First-principles data

According to r2SCAN, La₂Pd₄GaGe₃ (P-4m2, no. 115) has a mean atomic volume of 19.4 Å^3/atom.
At the HSE06 level, SrB₄O₇ (Pmn2₁, no. 31) shows a mean atomic volume of 8.4 Å^3/atom. Measurements on SrB4O7 (Pmn21) find a volume of 8.37 Å³/atom (diffraction).